Ta2VCN2 (Amm2) / DFT (LDA) / ΔE_f -1.09 eV/atom
BaH2 (Pnma) / DFT (r2SCAN) / calculated maximum gap around the Fermi energy 3.282 eV / calculated HOMO-LUMO gap 3.282 eV
InGaNAs (Pmm2) / DFT-PBEsol / density 6.123 g/cc / ⟨d_NN⟩ 2.157 Å / Ga–neighbour distance averaged over the 2 closest atoms 1.982 Å / In–neighbour distance averaged over the 2 closest atoms 2.224 Å
BiSbSe2Te (R3m, #160), sheet, 1 ML / optB88-vdW / ΔE_f -0.17 eV/atom
marcasite FeTe2 (Pnnm) / DFT (r2SCAN) / calculated bandgap energy 0.39 eV [experiment: band gap = 0.35 eV (electrical transport)]
zinc-blende InAs (F-43m), (110) surface, 17.2 Å film / DFT-PBEsol / ⟨d_NN⟩ 2.625 Å / z_max − z_min of the slab's atomic positions 15.61 Å / minimum nearest-neighbour distance 2.609 Å
Sn2Si5Ge7 (Cm), In substituting for Si (site 3 of 3), 1 in 10 / DFT (LDA) (remark: doubtful: it includes the strain energy of another functional's geometry) / substitution energy 0.43 eV
RuSi2 (Fm-3m, #225) / DFT-PBE / V/N 15.2 Å3/atom